formula	space group	case	method	remark	result	experiment
ZnCdGaAl3O8	R3m	neutral vacancy on the O sublattice (next to 3 Al and 1 Zn), simulation box of 28 atoms	HSE06@PBE	-	computed largest energy gap near the Fermi level 2.438 eV; computed energy gap between occupied and unoccupied states 2.438 eV	-
theta-Al2O3 (110) surface	-	8.6 Å thick film	PBE+D3(BJ)	doubtful: it includes the strain energy of another functional's geometry	surface energy σ 2.2 J/m²	Al2O3 (phase not stated): mean surface energy 0.905 J/m² (polycrystal)
SnHfGe2	R3m	As dopant on a Ge site (next to 3 Hf and 1 Sn), dopant: As, 12.5%	DFT-PBEsol	-	D(E) averaged from about 0.4 eV below to about 0.4 eV above E_F 0.306 states/eV per atom	-
Pb2ZrTiO6	P4mm	Bi dopant on a Pb site (site 2 of 2), 1 in every 8 substituted	r2SCAN+rVV10	-	computed largest energy gap near the Fermi level 2.443 eV; computed energy gap between occupied and unoccupied states 0.000 eV	-
CsCNO	Pnma	(010) surface, 9.6 Å film	DFT-PBEsol	-	mean distance to the closest neighbouring atom 1.675 Å; separation of the film's two opposite outermost atomic planes 7.237 Å; minimum nearest-neighbour distance 1.200 Å	-
hexagonal Lu2O3	-	-	HSEsol	-	computed smallest direct gap 5.500 eV	Lu2O3 (Ia-3): band gap 5.79 eV (optical spectra)
MgCd	Pmma	-	DFT-PBEsol	doubtful	mean Fermi velocity ⟨v_F⟩ 9.025 10⁵ m/s	-
WMoSSe3	Cm	Sb substituting for S (next to 1 Mo and 2 W), 1 in 4	PBE+D3(BJ)	-	substitutional energy 2.6 eV	-
CaCdGeP2	P63mc	Au substituting for Cd, 1 in 6	PBE+D3	doubtful: it includes the strain energy of another functional's geometry	substitutional energy 0.3 eV	-
InGaN2	-	(11-20) film, about 8 Å thick (on the ordered crystal's own axes), with Al for the outermost In	DFT-PBEsol	-	ionization potential 5.4 eV	-
ZrTiSi4 (110) surface	F222	8.5 Å thick film	DFT-PBEsol	-	surface energy σ 2.3 J/m²	-
Hf3TiN4	I4/mmm	neutral vacancy on the Ti sublattice, 32-atom supercell, referenced to the pure elements	PET-OMAD-S (machine-learned potential)	-	defect formation energy 2.2 eV	-
Ge2Sn3SiN8	Pm	-	DFT-PBE	doubtful: it includes the strain energy of another functional's geometry	energy relative to the composition-weighted average of GeSi2N4 and GeSn2N4 in their Pm forms 44.31 meV per atom	-
Cr2MoB12	Immm	-	rSCAN	-	D(E) averaged from about 0.4 eV below to about 0.4 eV above E_F 0.119 states/eV per atom	-
cubic SrF2 (110) surface	Fm-3m	12.2 Å thick film	DFT-r2SCAN	-	mean distance to the closest neighbouring atom 2.460 Å; separation of the film's two opposite outermost atomic planes 10.23 Å; minimum nearest-neighbour distance 2.411 Å	-
MnSn2 (101) surface	I4/mcm	8.2 Å thick film	DFT-PBEsol	-	WF 4.3 eV	-